Simulation summary

When Sr2ZnSb2 in Pmma is calculated with r2SCAN+rVV10, the mean atomic volume is 31.6 Å3/atom. When C2Cl3Gd3 in P2_1/m is calculated with DFT-PBE, the mean atomic volume is 22.6 Å3/atom. When FrSbSr in P4/nmm is calculated with r2SCAN+rVV10, the mean atomic volume is 48.0 Å3/atom. When Bi2O9Pm4 in C2/m is calculated with DFT-r2SCAN, the mean atomic volume is 15.6 Å3/atom. When CaVSiO5 in C2/c is calculated with r2SCAN+U, the mean atomic volume is 11.2 Å3/atom. We ran HSEsol on BaCdSb2 in I4/mmm and found that its mean atomic volume is 30.9 Å3/atom. When CuF4Rb in P4/nmm is calculated with DFT-r2SCAN, the mean atomic volume is 14.5 Å3/atom. We ran DFT-r2SCAN on Ag5Gd2In3O10 in R-3m and found that its mean atomic volume is 15.8 Å3/atom. When Ba2F5Rb in R3m is calculated with DFT-HSE06, the mean atomic volume is 21.4 Å3/atom. We ran DFT-r2SCAN on SrRuSn4 in I4/mcm and found that its mean atomic volume is 26.8 Å3/atom. When CGa2NTa6 in Fm-3m is calculated with DFT-r2SCAN, the mean atomic volume is 15.2 Å3/atom. When As2KPt2 in P2_1/m is calculated with DFT-r2SCAN, the mean atomic volume is 20.3 Å3/atom. We ran DFT-r2SCAN on CuNiO2 in P3_121 and found that its mean atomic volume is 9.3 Å3/atom. When CaF12Ta2 in P2/m is calculated with r2SCAN+rVV10, the mean atomic volume is 15.2 Å3/atom. When CuO4Tl2 in Cmce is calculated with DFT-r2SCAN, the mean atomic volume is 12.7 Å3/atom. In experiments on CoCuO2 (R-3m), the volume is 10.05 Å³/atom (diffraction). We ran DFT-PBE on CoCuO2 delafossite and found that its mean atomic volume is 10.1 Å3/atom.